With PBEsol, we obtain for BaSnZr2O6 (Pmm2) a heat of formation of -2.9 eV/atom.
Calculations on NbTi3O8 (C2/m, monoclinic) ((100) plane strained biaxially by +1.2%) with PBEsol (remark: doubtful: the average over energy may be far from the value at the Fermi level itself, and can even change the other way) yield a N(E) within ~0.4 eV of E_F of 0.362 states/eV per atom.
With MACE-MPA-0 (machine-learned potential), we obtain for AuAgMg2 (Fm-3m, cubic) a V/N of 18 Å3/atom.
With Stillinger-Weber (force field), we obtain for zinc-blende cadmium selenide (F-43m, cubic) ((111) plane strained biaxially by +1.5%) a V/N of 28 Å3/atom. When unstrained CdSe (P63mc) is measured, the volume is 28.05 Å³/atom (diffraction).
Calculations on NbSi2C3 (P3m1, trigonal) ((11-20) plane strained biaxially by -2.4%) with LDA yield a V/N of 11 Å3/atom.
Calculations on BaMnO3 (R3m) (+3% biaxial strain in the (0001) plane) with HSE06 yield a maximum spin magnetic moment on a single atom of 2.960 Bohr magnetons. When unstrained BaMnO3 (P63/mmc) is measured, the ordered moment is 1.31 μB (for Mn, 1.7 K, neutron powder diffraction).
With PBEsol, we obtain for SrSi6N8 (Imm2, orthorhombic) (sheared by +3% between the [001] and [100] axes) a calculated energy gap of 3.1 eV. As measured, unstrained SrSi6N8 (Imm2) has a band gap of 3.6 eV (powder, diffuse reflectance edge).
With rSCAN, we obtain for Cs2CuF6 (Fm-3m) a N(E) within ~0.2 eV of E_F of 0.594 states/eV per atom, a spin polarisation of the electronic states near the Fermi level of 100 % and a maximum spin magnetic moment on a single atom of 0.597 Bohr magnetons.
With PBE, we obtain for ordered In0.5Ga0.5Bi (P-4m2, tetragonal) a V/N of 37 Å3/atom.
With MACE-MPA-0 (machine-learned potential), we obtain for ordered Mg0.5Zn0.5Se (Pmc21, orthorhombic) (remark: without LO-TO splitting) a maximum zone-center phonon frequency (no LO-TO splitting) of 267 cm⁻¹.
Calculations on PdPb2 (I4/mcm) (-1.5% uniaxial strain along [001]) with r2SCAN yield a N(E) within ~0.2 eV of E_F of 0.483 states/eV per atom.
With rev-vdW-DF2, we obtain for hexagonal boron nitride a calculated direct gap E_g,dir of 3.525 eV. As measured, BN (hexagonal (h-BN), P63/mmc) has a smallest direct gap of 6.4 eV (film, 300 K, photocurrent spectroscopy).